GePdNi2Si2 [P4mm], on the lattice of PtPdNi2Si2 by r2SCAN => average nearest-neighbor distance ⟨dNN⟩ 2.385 Å, mean Ge-site bond distance (CN = 13) 2.772 Å
CoAuAgIn2 intermetallic [P3m1] by PBEsol+DMFT => largest long-lived d-shell local moment in the paramagnetic state 0.861 Bohr magnetons, maximum short-time (τ = 0) d-shell moment 1.581 Bohr magnetons, quasiparticle mass enhancement 2.058
Ca5As5P3 [Cm] by PET-OMAD-S+D3(BJ) (machine-learned potential) => formation energy per atom -0.9 eV/atom
CdGa2SiAs4 [I-42m] by LAK (remark: doubtful: it includes the strain energy of another functional's geometry) => formation energy per atom -0.3 eV/atom
ErAlO3 [R-3c] by SevenNet-0 (machine-learned potential) => softest optical mode frequency at q = 0 (negative if unstable) -85.72 1/cm
In4Sb3Bi [P-43m], under biaxial strain of +3% in the (001) plane by BEEF-vdW (remark: without LO-TO splitting) => highest Γ-point phonon frequency 147 1/cm
Zn3SSe2 [I-4m2], under biaxial strain of +0.8% in the (001) plane by B3LYP => calculated electronic band gap 2.9 eV
ZrO2 (zirconium(IV) oxide) [P4_2/nmc], uniaxial strain ε = +3% along [100] by rigid-ion Morse (force field) (remark: doubtful) => V/N 11 Å3/atom; vs measured: unstrained ZrO2 (P42/nmc): volume = 11.16 Å³/atom (diffraction)